Calculated properties

- Al2CaTe4, slab cut parallel to the (100) plane, about 12 Å thick (on the ordered crystal's own axes), with S for the outermost Te: PBEsol VBM depth below vacuum 5.70 eV
- IrInO4 (space group I41md): PBEsol lowest Γ-point phonon frequency excluding acoustic modes (imaginary reported as negative) 96.87 cm⁻¹
- Sn3GaRh4Ca2 (space group C222, No. 21), Pb_Sn center (4-fold site), 1 in 9: PBEsol DOS within ~0.4 eV of EF 0.497 states/eV per atom
- AuZr (space group P4/mmm, No. 123), Ag_Au center, 1 in 16: PBEsol DOS within ~0.4 eV of EF 0.924 states/eV per atom
- ZrSe2 (space group R-3m, No. 166): r2SCAN calculated E_gap 0.56 eV; vs experiment: ZrSe2 (P-3m1): band gap 1.18 eV
- Hg5O4Cl2 (space group Ibam), N substituting for O, 1 in 16: r2SCAN substitution energy 3.41 eV
- (101)-oriented Ag5ZrMg4 surface (space group P4/mmm, No. 123), 12.4 Å film: GAM WF 3.73 eV
- Ir7Mo (space group Fm-3m, No. 225), Mo_Ir^× center (next to 12 Ir), 32-atom cell, Ir-rich: HSE06 (remark: doubtful: it includes the strain energy of another functional's geometry) E_form -0.01 eV
- NiCoGe (space group Pmc2_1, No. 26), Ni_Ge^× center (next to 3 Co and 7 Ni), 24-atom cell: HSE06 DOS within ~0.4 eV of EF 0.242 states/eV per atom, DOS spin polarization near EF 1.53 %, total spin moment ms of the cell 14.56 μ_B, largest local spin magnetic moment μ_spin 1.646 μ_B
- (11-20)-oriented InTeS2 surface (space group R-3m, No. 166), 13.2 Å film: HSE06 (remark: doubtful: it includes the strain energy of another functional's geometry) surface energy 0.29 J m⁻²
- 1T-PtS2 (space group P-3m1), Co substituting for Pt, 16.7% Co: PBEsol+DMFT largest paramagnetic-state d-shell local moment at long times 0.081 μ_B, maximum short-time (τ = 0) d-shell moment 1.296 μ_B
- Hf3Ti4C3N4 (space group I4mm, No. 107): PBEsol+DMFT largest paramagnetic-state d-shell local moment at long times 0.106 μ_B, maximum short-time (τ = 0) d-shell moment 1.484 μ_B
- (001)-oriented CoPSe surface (space group Pbca, No. 61), 11.1 Å film: r2SCAN+rVV10 EA 4.61 eV
- Zr4PtAg (space group P4/mmm): optB88-vdW DOS within ~0.4 eV of EF 0.668 states/eV per atom
- (11-20)-oriented BiCuSr surface (space group R3m, No. 160), 9.1 Å film: r2SCAN+SOC (remark: doubtful: it includes the strain energy of another functional's geometry) surface energy 0.68 J m⁻²
- (11-20)-oriented Zn2HgMgS4 surface (space group R3m, No. 160), 5.9 Å film: HSEsol EA 3.50 eV
- Mo2TiS3Se3 (space group Cm, No. 8), 2D sheet, 2 layers: LDA (remark: doubtful) VBM depth below vacuum 6.07 eV
- Mo5NbTi2 (space group I4/mmm, No. 139): HSE06 DOS within ~0.4 eV of EF 0.878 states/eV per atom
- ilmenite-type ZnSnO3 (space group R-3): r2SCAN enthalpy of formation -1.75 eV per atom
- (311)-oriented diamond cubic Si surface, 9.8 Å film, hydrogen-capped: r2SCAN surface energy referenced to the bulk and molecular H2 0.386 J m⁻²
- Mg5Y3 (space group Cmmm), neutral Mg interstitial, 32-atom cell, Y-rich: PBEsol E_form 1.70 eV
- Sc5Y3N8 (space group Cm, No. 8), N_i^× center, 32-atom cell, from the pure elements: PBEsol E_form 2.26 eV
- tugtupite (AlBeNa4Si4O12Cl), V_Si^× center, 46-atom cell, from the pure elements: HSE06 E_form 16.00 eV
- KZn4P3 (space group R-3m), (11-20) surface, 8.0 Å film: LDA EA 3.40 eV
- AlCoTi (space group P6_3/mmc, No. 194), Ga_Al center (site 1 of 2), 1 in 12: HSE06 substitution energy 0.14 eV
- GaNb4C2P (space group P-6m2, No. 187): optB88-vdW (remark: doubtful: it includes the strain energy of another functional's geometry) enthalpy of formation -0.74 eV per atom
- Pd4YMg3 (space group P4/mmm, No. 123), V_Pd^× center, 32-atom cell: r2SCAN mean outward NN displacement Δr around the defect 0.004 angstrom, greatest distance moved by any host atom 0.081 angstrom
- HfCrAl6 (space group P4/mmm): LDA DOS within ~0.4 eV of EF 0.472 states/eV per atom, DOS spin polarization near EF 10.19 %, largest local spin magnetic moment μ_spin 1.737 μ_B
- (10-10)-oriented Zn3CuSc3Si2 surface (space group P-62m, No. 189), 22.1 Å film: BEEF-vdW WF 3.66 eV
- RuGeSi (space group P4/nmm), (001) surface, 10.7 Å film: HSE06 (remark: doubtful) WF 4.68 eV
- Bi2Ba5O2 (space group C2/m, No. 12): PBEsol+D3 enthalpy of formation -1.84 eV per atom
- Mn2LiNaCl6 (space group R3, No. 146): SCAN (remark: doubtful: it includes the strain energy of another functional's geometry) formation energy referenced to the R-3 phases of NaMnCl3 and LiMnCl3 4.267 meV per atom